## MnTi2Cl6 [C2/c]
r2SCAN+U results
volume: 24.3 Å³/atom

## Mn2Co13Be3Si2 [I4/mmm]
DFT-PBE results
volume: 10.5 Å³/atom

## Y2Mn2GeSi [P4mm]
DFT-r2SCAN results
volume: 19.7 Å³/atom

## L21 Co2TiGe
DFT-r2SCAN results
volume: 12.2 Å³/atom

## CmNiSnH2 [P6_3/mmc]
DFT-r2SCAN results
volume: 13.7 Å³/atom

## Mn2IrTe [P4/nmm]
DFT-r2SCAN results
volume: 20.4 Å³/atom

## Co2B [I4/mcm]
DFT-r2SCAN results
volume: 8.6 Å³/atom
experiment: volume = 8.85 Å³/atom (diffraction)

## K3Mn2Cl7 [I4/mmm]
r2SCAN+U results
volume: 26.8 Å³/atom

## La2Co15Br2 [P-3]
DFT-PBE results
volume: 17.3 Å³/atom

## Ba2Co2O5 [P4/mmm]
DFT-r2SCAN results
volume: 13.9 Å³/atom

## K6MoO3(SO4)F4 [P3m1]
DFT-r2SCAN results
volume: 17.1 Å³/atom

## CaMn2Si2 [I4/mmm]
DFT-PBE results
volume: 16.2 Å³/atom

## MnCo3Si2 [P-3m1]
DFT-r2SCAN results
volume: 10.8 Å³/atom

## Cr3MoO6 [R-3]
r2SCAN+U results
volume: 10.2 Å³/atom

## Ni7O8 [Fm-3m]
DFT-r2SCAN results
volume: 9.4 Å³/atom

## BaCoS2 [Pmmn]
DFT-r2SCAN results
volume: 22.9 Å³/atom
experiment: BaCoS2 (Cmme): volume = 23.35 Å³/atom (295 K, diffraction)

## rutile FeF2
r2SCAN+U results
volume: 12.2 Å³/atom
experiment: volume = 12.16 Å³/atom (diffraction)

## C15 ScNi2
DFT-r2SCAN results
volume: 13.4 Å³/atom
experiment: volume = 13.84 Å³/atom (diffraction)

## MnFe6PtN2 [P4/mmm]
DFT-r2SCAN results
volume: 11.3 Å³/atom

## Mn4Co7Si4 [P-43m]
DFT-r2SCAN results
volume: 11.4 Å³/atom

## Cu2Ni5O8 [Immm]
DFT-r2SCAN results
volume: 9.5 Å³/atom

## Mn3Co2Si3 [P63/mcm]
DFT-r2SCAN results
volume: 11.9 Å³/atom